Relaxed structures from a DFT study of interstitial Ti in MoSe2 (P63/mmc)

They can include metastable forms and reference structures, such as a clean host or a free molecule. Learned potentials proposed many of the starting structures, and made any amorphous part.

A periodic cell (Mo18Se36Ti, charge +4), relaxed in r2SCAN+rVV10:
55
Lattice="9.916 0 0 4.958 8.5875 0 0 0 13.0926" pbc="T T T"
Ti 9.91 0.007 0.04
Se 1.715 0.991 1.562
Se 4.957 0.96 1.59
Se 8.197 0.999 1.555
Se 3.305 3.821 1.587
Se 6.616 3.824 1.571
Se 9.922 3.85 1.58
Se 4.962 6.607 1.556
Se 8.291 6.675 1.582
Se 11.547 6.673 1.585
Mo 3.317 1.919 3.241
Mo 6.593 1.926 3.237
Mo 9.912 1.924 3.206
Mo 4.961 4.748 3.237
Mo 8.253 4.767 3.24
Mo 11.573 4.769 3.248
Mo 6.62 7.624 3.209
Mo 9.915 7.642 3.25
Mo 13.209 7.628 3.209
Se 1.642 0.953 4.873
Se 4.963 0.969 4.914
Se 8.273 0.957 4.873
Se 3.314 3.821 4.914
Se 6.609 3.818 4.914
Se 9.915 3.806 4.894
Se 4.96 6.69 4.873
Se 8.25 6.688 4.898
Se 11.589 6.694 4.901
Se 3.288 1.895 8.18
Se 6.623 1.899 8.184
Se 9.913 1.901 8.21
Se 4.959 4.777 8.186
Se 8.269 4.771 8.178
Se 11.555 4.769 8.177
Se 6.605 7.629 8.208
Se 9.911 7.614 8.177
Se 13.228 7.632 8.21
Mo 4.959 0.945 9.834
Mo 3.3 3.818 9.835
Mo 6.621 3.82 9.844
Mo 11.56 6.67 9.85
Mo 1.667 0.959 9.866
Mo 8.253 0.963 9.871
Mo 9.913 3.835 9.855
Mo 4.963 6.66 9.868
Mo 8.276 6.665 9.854
Se 3.323 1.913 11.495
Se 6.584 1.911 11.499
Se 9.916 1.956 11.53
Se 4.952 4.74 11.501
Se 8.256 4.764 11.516
Se 11.57 4.767 11.5
Se 6.649 7.603 11.531
Se 9.916 7.629 11.497
Se 13.182 7.603 11.525

A periodic cell (Mo18Se36Ti, charge +2, atomic moments summing to 1.8 μB), relaxed in r2SCAN+rVV10:
55
Lattice="9.916 0 0 4.958 8.5875 0 0 0 13.0926" pbc="T T T"
Se 6.613 3.823 1.645
Se 1.685 0.976 1.691
Se 4.959 0.961 1.655
Se 8.232 0.977 1.688
Se 3.307 3.822 1.653
Se 9.918 3.83 1.654
Se 4.96 6.648 1.69
Se 8.271 6.682 1.655
Se 11.566 6.683 1.657
Mo 3.322 1.922 3.318
Mo 6.59 1.924 3.315
Mo 9.913 1.929 3.329
Mo 4.958 4.749 3.315
Mo 8.259 4.771 3.311
Mo 11.567 4.772 3.314
Mo 6.625 7.624 3.331
Mo 9.914 7.636 3.315
Mo 13.204 7.626 3.332
Se 1.662 0.964 4.973
Se 4.962 0.962 4.978
Se 8.257 0.965 4.973
Se 3.309 3.822 4.978
Se 6.61 3.82 4.977
Se 9.916 3.827 4.975
Se 4.96 6.673 4.974
Se 8.27 6.679 4.977
Se 11.566 6.681 4.979
Se 3.308 1.907 8.107
Se 6.604 1.909 8.109
Se 9.914 1.914 8.112
Se 4.957 4.76 8.111
Se 8.263 4.767 8.109
Se 11.564 4.765 8.108
Se 6.617 7.622 8.113
Se 9.912 7.625 8.108
Se 13.212 7.623 8.114
Mo 1.67 0.961 9.754
Mo 4.959 0.951 9.771
Mo 8.248 0.964 9.755
Mo 3.306 3.815 9.773
Mo 6.614 3.816 9.775
Mo 9.915 3.838 9.771
Mo 4.961 6.658 9.758
Mo 8.283 6.663 9.771
Mo 11.551 6.665 9.768
Se 3.308 1.905 11.429
Se 6.602 1.905 11.431
Se 9.913 1.939 11.396
Se 4.956 4.758 11.433
Se 8.261 4.765 11.441
Se 11.566 4.766 11.433
Se 6.641 7.611 11.399
Se 9.915 7.626 11.431
Se 13.188 7.612 11.395
Ti 9.915 0.001 13.089

A periodic cell (Mo18Se36Ti, atomic moments summing to 1.8 μB), relaxed in r2SCAN+rVV10:
55
Lattice="9.916 0 0 4.958 8.5875 0 0 0 13.0926" pbc="T T T"
Se 9.92 3.83 1.647
Se 1.637 0.954 1.737
Se 4.956 0.96 1.655
Se 8.271 0.962 1.729
Se 3.309 3.816 1.66
Se 6.612 3.824 1.651
Se 4.961 6.681 1.72
Se 8.272 6.681 1.655
Se 11.567 6.685 1.665
Mo 3.322 1.914 3.324
Mo 6.588 1.921 3.32
Mo 4.957 4.756 3.322
Mo 8.281 4.779 3.32
Mo 11.558 4.773 3.322
Mo 9.911 7.637 3.322
Mo 9.903 1.984 3.373
Mo 6.645 7.591 3.371
Mo 13.189 7.608 3.368
Se 1.657 0.961 4.993
Se 4.962 0.963 4.985
Se 8.253 0.967 4.997
Se 3.31 3.816 4.981
Se 6.614 3.821 4.978
Se 9.921 3.859 5.011
Se 4.958 6.663 5
Se 8.294 6.67 5.007
Se 11.546 6.672 5.001
Se 3.328 1.915 8.085
Se 6.579 1.918 8.079
Se 9.916 1.924 8.086
Se 4.953 4.729 8.076
Se 8.26 4.767 8.108
Se 11.563 4.772 8.105
Se 6.622 7.621 8.088
Se 9.911 7.624 8.102
Se 13.215 7.625 8.092
Mo 1.684 0.978 9.717
Mo 8.229 0.995 9.714
Mo 4.97 6.606 9.712
Mo 4.962 0.95 9.764
Mo 3.315 3.815 9.764
Mo 6.594 3.808 9.766
Mo 9.917 3.831 9.764
Mo 8.285 6.667 9.767
Mo 11.551 6.674 9.763
Se 13.236 7.634 11.349
Se 3.305 1.902 11.421
Se 6.602 1.905 11.431
Se 9.913 1.904 11.365
Se 4.954 4.758 11.439
Se 8.262 4.763 11.436
Se 11.565 4.771 11.426
Se 6.601 7.627 11.358
Se 9.917 7.628 11.432
Ti 9.914 0.002 13.091

A periodic cell (Mo18Se36Ti, atomic moments summing to 3.5 μB), relaxed in r2SCAN+rVV10:
55
Lattice="9.916 0 0 4.958 8.5875 0 0 0 13.0926" pbc="T T T"
Se 1.654 0.956 1.731
Se 4.964 0.966 1.671
Se 8.26 0.962 1.719
Se 3.311 3.821 1.669
Se 6.609 3.821 1.669
Se 9.916 3.825 1.67
Se 4.96 6.686 1.726
Se 8.268 6.683 1.668
Se 11.565 6.684 1.677
Mo 3.321 1.92 3.333
Mo 6.603 1.916 3.342
Mo 4.954 4.757 3.337
Mo 8.264 4.779 3.33
Mo 11.569 4.764 3.329
Mo 9.904 7.637 3.333
Mo 9.907 1.94 3.374
Mo 6.646 7.609 3.378
Mo 13.194 7.629 3.376
Se 1.664 0.963 5.007
Se 4.962 0.965 4.994
Se 8.255 0.965 5.021
Se 3.308 3.819 4.994
Se 6.608 3.821 4.99
Se 9.916 3.843 5.002
Se 4.958 6.676 5.012
Se 8.286 6.67 5.014
Se 11.547 6.671 5.002
Se 3.326 1.916 8.084
Se 6.588 1.917 8.072
Se 9.915 1.912 8.074
Se 4.957 4.745 8.085
Se 8.265 4.767 8.096
Se 11.566 4.768 8.092
Se 6.618 7.622 8.065
Se 9.911 7.623 8.092
Se 13.21 7.625 8.079
Mo 1.679 0.959 9.71
Mo 8.227 0.978 9.708
Mo 9.92 3.831 9.749
Mo 4.966 6.647 9.712
Mo 8.271 6.672 9.745
Mo 4.97 0.95 9.753
Mo 3.304 3.823 9.757
Mo 6.61 3.808 9.756
Mo 11.552 6.667 9.753
Se 3.308 1.904 11.409
Se 6.606 1.904 11.418
Se 9.914 1.901 11.359
Se 4.957 4.762 11.416
Se 8.264 4.766 11.418
Se 11.563 4.766 11.418
Se 6.612 7.626 11.367
Se 9.91 7.622 11.416
Se 13.22 7.632 11.355
Ti 0 0.001 13.09

A periodic cell (Mo18Se36Ti, charge -2, atomic moments summing to 3.4 μB), relaxed in r2SCAN+rVV10:
55
Lattice="9.916 0 0 4.958 8.5875 0 0 0 13.0926" pbc="T T T"
Ti 3.273 1.89 0.447
Se 1.521 0.882 1.69
Se 5.069 0.915 1.693
Se 8.264 0.97 1.732
Se 6.619 3.819 1.701
Se 9.926 3.818 1.701
Se 3.326 3.925 1.7
Se 4.968 6.67 1.731
Se 8.265 6.681 1.706
Se 11.557 6.673 1.725
Mo 3.305 1.902 3.39
Mo 6.634 1.946 3.401
Mo 9.881 1.944 3.408
Mo 4.998 4.768 3.401
Mo 8.271 4.767 3.366
Mo 11.537 4.771 3.401
Mo 6.619 7.587 3.407
Mo 9.896 7.604 3.4
Mo 13.211 7.625 3.368
Se 1.653 0.955 5.025
Se 4.957 0.959 5.028
Se 3.307 3.811 5.029
Se 4.945 6.679 5.046
Se 11.572 6.682 5.041
Se 8.256 0.941 5.052
Se 6.637 3.83 5.059
Se 9.904 3.83 5.058
Se 8.267 6.66 5.053
Se 3.306 1.909 8.029
Se 6.636 1.925 8.028
Se 9.886 1.915 8.037
Se 4.995 4.779 8.04
Se 11.539 4.788 8.042
Se 6.598 7.605 8.035
Se 9.924 7.6 8.038
Se 8.273 4.777 8.099
Se 13.221 7.635 8.09
Mo 1.594 0.918 9.652
Mo 5.024 0.921 9.655
Mo 8.253 0.983 9.728
Mo 6.61 3.799 9.734
Mo 9.939 3.793 9.732
Mo 3.312 3.889 9.658
Mo 4.979 6.666 9.727
Mo 8.258 6.722 9.729
Mo 11.555 6.672 9.726
Se 3.31 1.909 11.176
Se 6.578 1.901 11.402
Se 9.936 1.889 11.397
Se 4.947 4.749 11.392
Se 8.27 4.78 11.386
Se 11.587 4.764 11.386
Se 13.218 7.633 11.384
Se 6.602 7.663 11.392
Se 9.923 7.653 11.387

A periodic cell (Mo18Se36Ti, charge -4), relaxed in r2SCAN+rVV10 with forces of up to 0.16 eV/Å left:
55
Lattice="9.916 0 0 4.958 8.5875 0 0 0 13.0926" pbc="T T T"
Ti 3.286 1.841 0.503
Se 1.442 0.875 1.597
Se 5.13 0.906 1.64
Se 3.318 3.903 1.614
Se 6.62 3.831 1.681
Se 9.917 3.814 1.659
Se 4.955 6.654 1.696
Se 8.268 6.671 1.694
Se 11.574 6.651 1.714
Se 8.261 0.988 1.782
Mo 3.331 1.895 3.348
Mo 6.6 1.989 3.421
Mo 9.906 2.005 3.425
Mo 11.499 4.738 3.39
Mo 5.009 4.77 3.388
Mo 8.28 4.755 3.362
Mo 6.596 7.591 3.37
Mo 9.92 7.608 3.371
Mo 13.228 7.591 3.361
Se 4.945 0.949 5.021
Se 8.257 0.948 5.036
Se 1.677 0.969 4.996
Se 3.303 3.799 4.99
Se 4.963 6.679 5.04
Se 8.263 6.678 5.013
Se 11.565 6.681 5.026
Se 9.891 3.847 5.092
Se 6.636 3.857 5.076
Se 6.64 1.928 8.042
Se 9.892 1.912 8.047
Se 6.594 7.608 8.024
Se 9.925 7.591 8.042
Se 3.307 1.909 8.066
Se 4.983 4.784 8.065
Se 8.275 4.78 8.118
Se 11.546 4.789 8.053
Se 13.214 7.638 8.091
Mo 1.591 0.892 9.675
Mo 5.031 0.898 9.67
Mo 8.26 0.972 9.737
Mo 6.607 3.813 9.743
Mo 9.961 3.798 9.746
Mo 3.289 3.896 9.687
Mo 4.975 6.691 9.739
Mo 8.241 6.738 9.738
Mo 11.558 6.669 9.736
Se 3.311 1.888 11.237
Se 6.587 1.901 11.406
Se 9.941 1.883 11.412
Se 4.947 4.768 11.397
Se 8.272 4.785 11.39
Se 11.584 4.768 11.42
Se 13.216 7.641 11.411
Se 6.601 7.666 11.434
Se 9.92 7.653 11.413

A periodic cell (Mo18Se36Ti, charge -4, atomic moments summing to 1.7 μB), relaxed in r2SCAN+rVV10:
55
Lattice="9.916 0 0 4.958 8.5875 0 0 0 13.0926" pbc="T T T"
Ti 3.279 1.901 0.468
Se 1.494 0.865 1.621
Se 5.078 0.9 1.657
Se 8.257 0.977 1.736
Se 6.622 3.824 1.678
Se 9.918 3.812 1.68
Se 3.324 3.949 1.661
Se 4.971 6.664 1.727
Se 8.263 6.68 1.692
Se 11.559 6.674 1.714
Mo 3.326 1.899 3.366
Mo 6.612 1.968 3.399
Mo 9.894 1.953 3.402
Mo 5.011 4.752 3.394
Mo 8.267 4.762 3.363
Mo 11.525 4.771 3.388
Mo 6.627 7.598 3.399
Mo 9.897 7.597 3.395
Mo 13.208 7.617 3.359
Se 8.255 0.946 5.037
Se 1.67 0.969 5.011
Se 4.952 0.951 5.024
Se 3.302 3.804 5.011
Se 4.952 6.678 5.037
Se 8.261 6.66 5.048
Se 11.573 6.679 5.034
Se 6.642 3.835 5.069
Se 9.9 3.826 5.053
Se 6.638 1.925 8.038
Se 9.883 1.907 8.032
Se 4.998 4.779 8.05
Se 11.534 4.788 8.043
Se 6.593 7.614 8.033
Se 9.927 7.593 8.037
Se 3.311 1.909 8.056
Se 8.277 4.779 8.115
Se 13.218 7.632 8.098
Mo 1.579 0.919 9.668
Mo 5.036 0.894 9.67
Mo 8.256 0.983 9.737
Mo 6.607 3.799 9.741
Mo 9.955 3.773 9.742
Mo 3.298 3.905 9.671
Mo 4.981 6.671 9.735
Mo 8.255 6.745 9.736
Mo 11.545 6.666 9.735
Se 3.31 1.905 11.204
Se 6.584 1.906 11.416
Se 9.938 1.881 11.425
Se 4.949 4.756 11.402
Se 8.277 4.784 11.386
Se 11.586 4.762 11.415
Se 9.919 7.649 11.415
Se 13.22 7.634 11.403
Se 6.6 7.673 11.415

A periodic cell (Mo18Se36Ti, charge -3, atomic moments summing to 0.8 μB), relaxed in r2SCAN+rVV10:
55
Lattice="9.916 0 0 4.958 8.5875 0 0 0 13.0926" pbc="T T T"
Ti 3.226 1.842 0.515
Se 1.424 0.84 1.612
Se 5.113 0.898 1.63
Se 3.315 3.941 1.617
Se 8.256 0.98 1.744
Se 6.625 3.822 1.682
Se 9.912 3.816 1.682
Se 4.957 6.654 1.715
Se 8.258 6.677 1.684
Se 11.575 6.671 1.702
Mo 3.361 1.925 3.343
Mo 6.617 1.963 3.404
Mo 9.888 1.962 3.409
Mo 4.999 4.748 3.384
Mo 8.267 4.769 3.36
Mo 11.532 4.766 3.375
Mo 6.612 7.588 3.38
Mo 9.908 7.605 3.366
Mo 13.212 7.618 3.361
Se 4.955 0.948 5.015
Se 8.262 0.949 5.044
Se 1.697 0.979 4.981
Se 3.303 3.809 5.003
Se 4.959 6.676 5.032
Se 8.27 6.677 5.026
Se 11.566 6.679 5.019
Se 6.64 3.841 5.06
Se 9.905 3.84 5.051
Se 6.64 1.926 8.049
Se 9.922 7.595 8.047
Se 3.311 1.909 8.067
Se 9.892 1.91 8.051
Se 4.989 4.786 8.06
Se 8.27 4.774 8.114
Se 11.542 4.784 8.059
Se 6.599 7.619 8.055
Se 13.214 7.63 8.1
Mo 1.594 0.929 9.69
Mo 5.03 0.9 9.675
Mo 8.263 0.973 9.742
Mo 6.604 3.809 9.744
Mo 9.946 3.788 9.749
Mo 3.305 3.894 9.687
Mo 4.973 6.681 9.742
Mo 8.259 6.724 9.745
Mo 11.547 6.669 9.739
Se 3.329 1.908 11.239
Se 6.591 1.903 11.408
Se 9.934 1.891 11.423
Se 4.95 4.769 11.404
Se 8.271 4.777 11.399
Se 11.584 4.765 11.415
Se 9.916 7.649 11.414
Se 13.215 7.634 11.409
Se 6.606 7.666 11.419

A periodic cell (Mo18Se36Ti, charge -3, atomic moments summing to 2.5 μB), relaxed in r2SCAN+rVV10:
55
Lattice="9.916 0 0 4.958 8.5875 0 0 0 13.0926" pbc="T T T"
Ti 3.271 1.88 0.455
Se 1.495 0.872 1.645
Se 5.072 0.912 1.681
Se 8.261 0.974 1.725
Se 6.621 3.816 1.694
Se 9.926 3.816 1.692
Se 3.326 3.925 1.684
Se 4.969 6.673 1.729
Se 8.264 6.678 1.703
Se 11.559 6.673 1.718
Mo 3.303 1.927 3.388
Mo 6.634 1.945 3.398
Mo 9.887 1.941 3.4
Mo 4.995 4.759 3.394
Mo 8.27 4.762 3.364
Mo 11.546 4.768 3.395
Mo 6.624 7.593 3.404
Mo 9.896 7.596 3.398
Mo 13.206 7.632 3.362
Se 1.661 0.961 5.018
Se 4.949 0.959 5.019
Se 3.308 3.82 5.032
Se 4.948 6.682 5.037
Se 8.263 6.656 5.05
Se 11.573 6.681 5.037
Se 8.26 0.944 5.052
Se 6.64 3.827 5.058
Se 9.907 3.827 5.052
Se 3.309 1.913 8.044
Se 6.636 1.921 8.032
Se 9.885 1.907 8.033
Se 5.001 4.782 8.047
Se 11.528 4.789 8.038
Se 6.595 7.612 8.035
Se 9.925 7.596 8.043
Se 8.275 4.776 8.106
Se 13.218 7.635 8.092
Mo 1.589 0.921 9.663
Mo 5.031 0.911 9.665
Mo 8.253 0.982 9.733
Mo 6.613 3.79 9.736
Mo 9.947 3.779 9.738
Mo 3.297 3.906 9.661
Mo 4.978 6.676 9.731
Mo 8.255 6.731 9.733
Mo 11.554 6.665 9.732
Se 3.31 1.925 11.188
Se 6.583 1.902 11.412
Se 9.937 1.881 11.416
Se 4.95 4.755 11.392
Se 8.274 4.778 11.387
Se 11.585 4.761 11.404
Se 9.923 7.647 11.399
Se 13.22 7.635 11.397
Se 6.6 7.666 11.402

A periodic cell (Mo18Se36Ti, charge -1, atomic moments summing to 0.9 μB), relaxed in r2SCAN+rVV10:
55
Lattice="9.916 0 0 4.958 8.5875 0 0 0 13.0926" pbc="T T T"
Se 4.958 0.961 1.649
Se 6.613 3.826 1.643
Se 9.917 3.829 1.633
Se 8.275 6.678 1.642
Se 1.637 0.948 1.708
Se 8.274 0.957 1.709
Se 3.308 3.818 1.653
Se 4.963 6.698 1.708
Se 11.563 6.682 1.654
Mo 3.327 1.916 3.319
Mo 6.59 1.923 3.313
Mo 4.956 4.754 3.315
Mo 8.284 4.779 3.313
Mo 11.551 4.77 3.314
Mo 9.909 7.633 3.317
Mo 9.903 1.988 3.361
Mo 6.67 7.59 3.365
Mo 13.166 7.608 3.363
Se 1.656 0.961 4.983
Se 4.964 0.964 4.979
Se 8.253 0.968 4.987
Se 3.309 3.818 4.974
Se 6.615 3.822 4.971
Se 9.917 3.854 5.003
Se 4.96 6.671 4.984
Se 8.295 6.664 5.01
Se 11.54 6.668 4.998
Se 3.333 1.919 8.088
Se 6.579 1.924 8.076
Se 9.914 1.916 8.102
Se 4.956 4.734 8.083
Se 8.258 4.765 8.115
Se 11.565 4.769 8.112
Se 6.62 7.619 8.099
Se 9.909 7.623 8.108
Se 13.217 7.626 8.102
Mo 1.706 0.979 9.723
Mo 8.204 0.997 9.721
Mo 4.97 6.6 9.725
Mo 4.964 0.955 9.769
Mo 3.322 3.817 9.772
Mo 6.589 3.808 9.773
Mo 9.918 3.833 9.771
Mo 8.284 6.665 9.773
Mo 11.547 6.672 9.767
Se 3.309 1.905 11.432
Se 6.599 1.909 11.444
Se 9.91 1.889 11.378
Se 8.261 4.761 11.444
Se 11.566 4.77 11.432
Se 6.599 7.631 11.377
Se 9.915 7.627 11.438
Se 13.237 7.64 11.378
Se 4.957 4.759 11.453
Ti -0.001 0 13.09

A periodic cell (Mo18Se36Ti, charge -1, atomic moments summing to 2.6 μB), relaxed in r2SCAN+rVV10:
55
Lattice="9.916 0 0 4.958 8.5875 0 0 0 13.0926" pbc="T T T"
Se 9.919 3.837 1.647
Se 8.277 6.678 1.649
Se 1.639 0.952 1.732
Se 4.96 0.966 1.658
Se 8.267 0.964 1.716
Se 3.313 3.815 1.664
Se 6.607 3.819 1.661
Se 4.959 6.678 1.712
Se 11.561 6.684 1.666
Mo 3.321 1.913 3.328
Mo 6.599 1.911 3.333
Mo 4.953 4.761 3.334
Mo 8.278 4.784 3.323
Mo 11.565 4.767 3.323
Mo 9.902 7.642 3.326
Mo 9.898 1.98 3.372
Mo 6.654 7.584 3.369
Mo 13.194 7.619 3.366
Se 1.652 0.956 4.994
Se 4.962 0.967 4.992
Se 8.259 0.962 5.011
Se 3.308 3.814 4.99
Se 6.61 3.818 4.984
Se 9.92 3.859 5.01
Se 4.958 6.674 5.006
Se 8.294 6.669 5.015
Se 11.546 6.675 4.997
Se 3.327 1.913 8.089
Se 6.58 1.918 8.071
Se 9.915 1.913 8.08
Se 4.954 4.729 8.076
Se 8.264 4.769 8.102
Se 11.565 4.774 8.096
Se 6.614 7.625 8.075
Se 9.911 7.621 8.094
Se 13.222 7.631 8.091
Mo 1.68 0.968 9.72
Mo 8.219 1.003 9.717
Mo 4.975 6.608 9.714
Mo 4.972 0.945 9.76
Mo 3.308 3.821 9.763
Mo 6.595 3.803 9.764
Mo 9.92 3.827 9.752
Mo 8.274 6.677 9.754
Mo 11.552 6.674 9.759
Se 3.312 1.904 11.42
Se 6.597 1.909 11.437
Se 9.915 1.909 11.373
Se 4.954 4.751 11.439
Se 8.267 4.768 11.425
Se 11.561 4.772 11.422
Se 6.606 7.624 11.371
Se 9.914 7.621 11.428
Se 13.235 7.635 11.354
Ti 9.915 0.001 13.09

A periodic cell (Mo18Se36Ti, charge +1, atomic moments summing to 2.6 μB), relaxed in r2SCAN+rVV10:
{"group": "P-1", "cell": {"a": 9.916, "b": 9.916, "c": 13.093, "alpha": 90.0, "beta": 90.0, "gamma": 120.0}, "sites": [["Mo", "2i", 0.1111, 0.556, 0.7454], ["Mo", "2i", 0.1127, 0.2261, 0.7417], ["Mo", "2i", 0.113, 0.8871, 0.7417], ["Mo", "2i", 0.2236, 0.4469, 0.2545], ["Mo", "2i", 0.2239, 0.7768, 0.2544], ["Mo", "2i", 0.2262, 0.1128, 0.2582], ["Mo", "2i", 0.4441, 0.8884, 0.7456], ["Mo", "2i", 0.4444, 0.5561, 0.7455], ["Mo", "2i", 0.4465, 0.2232, 0.7456], ["Se", "2i", 0.1116, 0.2226, 0.1328], ["Se", "2i", 0.1117, 0.8895, 0.1326], ["Se", "2i", 0.1118, 0.5561, 0.1275], ["Se", "2i", 0.112, 0.5565, 0.3811], ["Se", "2i", 0.1128, 0.225, 0.3826], ["Se", "2i", 0.1129, 0.8882, 0.3827], ["Se", "2i", 0.221, 0.1103, 0.8674], ["Se", "2i", 0.2215, 0.4438, 0.8716], ["Se", "2i", 0.2215, 0.7774, 0.872], ["Se", "2i", 0.2233, 0.4472, 0.6174], ["Se", "2i", 0.2233, 0.776, 0.6174], ["Se", "2i", 0.2239, 0.1118, 0.6174], ["Se", "2i", 0.4447, 0.2225, 0.1279], ["Se", "2i", 0.4449, 0.8892, 0.3809], ["Se", "2i", 0.445, 0.5564, 0.3811], ["Se", "2i", 0.4452, 0.5561, 0.1274], ["Se", "2i", 0.4454, 0.8898, 0.1269], ["Se", "2i", 0.4476, 0.2239, 0.3824], ["Ti", "1a", 0, 0, 0]]}

A periodic cell (Mo18Se36Ti, charge +3, atomic moments summing to 0.9 μB), relaxed in r2SCAN+rVV10:
55
Lattice="9.916 0 0 4.958 8.5875 0 0 0 13.0926" pbc="T T T"
Ti 14.863 8.582 0.011
Se 1.688 0.98 1.639
Se 4.952 0.957 1.622
Se 8.231 1.011 1.623
Se 3.301 3.818 1.62
Se 6.611 3.821 1.612
Se 9.918 3.841 1.621
Se 4.985 6.629 1.624
Se 8.281 6.676 1.622
Se 11.555 6.677 1.62
Mo 3.318 1.919 3.283
Mo 6.586 1.92 3.276
Mo 9.912 1.932 3.282
Mo 4.954 4.747 3.275
Mo 8.256 4.769 3.281
Mo 11.57 4.771 3.283
Mo 6.626 7.623 3.282
Mo 9.914 7.639 3.284
Mo 13.214 7.632 3.257
Se 1.655 0.96 4.933
Se 4.96 0.963 4.948
Se 8.259 0.957 4.923
Se 3.31 3.821 4.947
Se 6.603 3.815 4.944
Se 9.916 3.824 4.943
Se 4.955 6.679 4.923
Se 8.265 6.681 4.945
Se 11.586 6.693 4.934
Se 3.29 1.897 8.149
Se 6.609 1.907 8.141
Se 4.958 4.763 8.142
Se 8.272 4.773 8.144
Se 11.562 4.767 8.14
Se 9.912 7.623 8.139
Se 9.919 1.91 8.162
Se 6.615 7.63 8.162
Se 13.218 7.627 8.153
Mo 4.96 0.949 9.801
Mo 1.661 0.957 9.823
Mo 8.248 0.965 9.802
Mo 3.304 3.817 9.803
Mo 6.619 3.819 9.805
Mo 9.92 3.839 9.813
Mo 4.962 6.656 9.802
Mo 8.285 6.669 9.813
Mo 11.555 6.668 9.804
Se 13.187 7.608 11.443
Se 3.318 1.91 11.464
Se 6.594 1.911 11.462
Se 9.893 1.948 11.462
Se 4.956 4.748 11.464
Se 8.262 4.767 11.475
Se 11.573 4.769 11.466
Se 6.636 7.586 11.464
Se 9.921 7.631 11.464

A periodic cell (Mo18Se36Ti, charge +4), relaxed in r2SCAN+rVV10 with forces of up to 0.16 eV/Å left:
55
Lattice="9.916 0 0 4.958 8.5875 0 0 0 13.0926" pbc="T T T"
Se 8.215 0.955 1.599
Se 3.247 3.799 1.631
Se 6.559 3.819 1.596
Se 9.864 3.815 1.598
Se 4.923 6.691 1.627
Se 11.494 6.686 1.634
Se 1.612 0.949 1.652
Se 4.887 0.945 1.65
Se 8.211 6.691 1.653
Mo 3.246 1.916 3.325
Mo 6.576 1.918 3.269
Mo 9.839 1.923 3.277
Mo 8.21 4.73 3.274
Mo 4.905 4.765 3.275
Mo 11.504 4.763 3.284
Mo 6.545 7.626 3.325
Mo 9.865 7.625 3.329
Mo 13.164 7.633 3.275
Se 8.21 0.957 4.928
Se 3.256 3.845 4.947
Se 6.557 3.812 4.931
Se 9.866 3.814 4.948
Se 4.879 6.665 4.944
Se 11.543 6.667 4.947
Se 1.511 1.008 4.969
Se 4.999 1.013 4.952
Se 8.207 6.553 4.955
Ti 8.231 8.557 6.337
Se 3.301 1.882 8.095
Se 6.619 1.88 8.123
Se 9.896 1.878 8.117
Se 4.959 4.735 8.108
Se 8.255 4.717 8.118
Se 11.555 4.732 8.095
Se 6.599 7.597 8.1
Se 9.912 7.601 8.084
Se 13.217 7.603 8.112
Mo 3.301 3.8 9.75
Mo 11.573 6.638 9.747
Mo 1.639 0.935 9.763
Mo 4.968 0.929 9.764
Mo 8.263 0.916 9.779
Mo 6.603 3.788 9.779
Mo 9.923 3.788 9.771
Mo 4.947 6.64 9.754
Mo 8.267 6.631 9.759
Se 3.301 1.881 11.412
Se 6.599 1.868 11.437
Se 9.917 1.872 11.434
Se 4.936 4.741 11.428
Se 8.261 4.74 11.433
Se 11.577 4.744 11.423
Se 6.605 7.596 11.408
Se 9.916 7.593 11.41
Se 13.211 7.579 11.426

A periodic cell (Mo18Se36Ti, atomic moments summing to 1.8 μB), relaxed in r2SCAN+rVV10 with forces of up to 0.16 eV/Å left:
55
Lattice="9.916 0 0 4.958 8.5875 0 0 0 13.0926" pbc="T T T"
Se 1.643 0.948 1.603
Se 4.943 0.94 1.615
Se 8.254 0.945 1.6
Se 3.283 3.811 1.611
Se 6.61 3.815 1.601
Se 9.903 3.821 1.617
Se 4.945 6.678 1.599
Se 8.26 6.663 1.613
Se 11.542 6.663 1.619
Mo 4.948 4.766 3.249
Mo 3.288 1.898 3.265
Mo 6.602 1.902 3.253
Mo 9.901 1.902 3.262
Mo 8.249 4.764 3.278
Mo 11.547 4.758 3.282
Mo 6.6 7.619 3.26
Mo 9.894 7.616 3.28
Mo 13.2 7.62 3.261
Se 1.634 0.942 4.922
Se 8.255 0.943 4.914
Se 4.952 0.968 4.934
Se 3.32 3.805 4.929
Se 6.579 3.8 4.924
Se 9.901 3.801 4.941
Se 4.945 6.676 4.914
Se 8.244 6.674 4.94
Se 11.559 6.674 4.936
Ti 4.92 2.867 7.048
Se 3.092 1.792 8.088
Se 6.791 1.827 8.092
Se 4.966 4.98 8.112
Se 9.902 1.89 8.236
Se 8.288 4.79 8.175
Se 11.564 4.769 8.18
Se 6.587 7.641 8.229
Se 9.908 7.639 8.18
Se 13.229 7.647 8.209
Mo 4.924 1.023 9.782
Mo 3.332 3.764 9.787
Mo 6.609 3.82 9.784
Mo 9.919 3.826 9.845
Mo 8.263 6.688 9.846
Mo 11.589 6.695 9.848
Mo 1.612 0.934 9.92
Mo 8.295 0.918 9.918
Mo 4.943 6.745 9.918
Se 3.31 1.916 11.494
Se 6.578 1.927 11.464
Se 4.953 4.746 11.461
Se 8.24 4.763 11.476
Se 11.607 4.759 11.468
Se 9.92 7.686 11.461
Se 9.903 1.941 11.563
Se 6.633 7.615 11.567
Se 13.19 7.623 11.572
